ordered Ba₀.₇₅Sr₀.₂₅O in Cmmm, #65
functional: r2SCAN+rVV10
volume per atom: 20.0 Å3/atom

Ca₂AgCu₂ in C2/c, #15
functional: DFT (PBEsol)
volume per atom: 20.6 Å3/atom

beta′-TiCu₄
functional: r2SCAN meta-GGA
volume per atom: 12.3 Å3/atom

Sc₄Au₃In in R3̄m, #166
functional: r2SCAN meta-GGA
volume per atom: 20.1 Å3/atom

1T-TiSe₂
functional: r2SCAN+D3(BJ)
volume per atom: 21.8 Å3/atom
experimental value: volume 21.80 Å³/atom (diffraction)

In₃AlN₃P in Cm, #8
functional: r2SCAN meta-GGA
volume per atom: 16.2 Å3/atom

Rh₃Ni in I4/mmm, #139
functional: DFT (PBEsol)
volume per atom: 12.8 Å3/atom

V2Fe2PtNi3 in I4mm
functional: r2SCAN meta-GGA
volume per atom: 12.1 Å3/atom

Cu₃SbTe₂Se₂ in C2, #5
functional: DFT (PBEsol)
volume per atom: 24.6 Å3/atom

CsCl-type LaTl in Pm-3m
functional: DFT (PBEsol)
volume per atom: 30.1 Å3/atom
experimental value: volume 30.49 Å³/atom (diffraction)

Mo7WCr in Fmm2
functional: PET-OMat-S (machine-learned potential)
volume per atom: 15.4 Å3/atom

BaPb₇Si₄O₁₆ in Pm, #6
functional: r2SCAN meta-GGA
volume per atom: 15.6 Å3/atom